Be2Nd2SiO7 (P-421m): theory against experiment

Net moment
- calculated, HSE06: 0.5 μB/atom
- calculated, PBEsol+U+SOC: 0.49 μB/atom
- calculated, r2SCAN: 0.5 μB/atom
- calculated, PBEsol+U: 0.5 μB/atom
- calculated, PBEsol: 0.5 μB/atom
- calculated, HLE17: 0.5 μB/atom
- calculated, HISS: 0.5 μB/atom
- lab: 0.2033 μB (saturation moment per atom, 2 K, field-saturated magnetisation at 12 T)

Lattice constant c
- calculated, PBEsol: 4.834 Å
- lab: 4.862 Å (295 K, powder X-ray diffraction)
- lab: 4.864 Å (diffraction)

Volume
- calculated, MACE-MPA-0+D3(BJ) (machine-learned potential): 11.32 Å³/atom
- calculated, r²SCAN+rVV10: 11.24 Å³/atom
- calculated, r2SCAN: 11.33 Å³/atom
- calculated, PBEsol: 11.09 Å³/atom
- lab: 11.31 Å³/atom (diffraction)

Lattice constant a
- calculated, PBEsol: 7.421 Å
- lab: 7.47 Å (diffraction)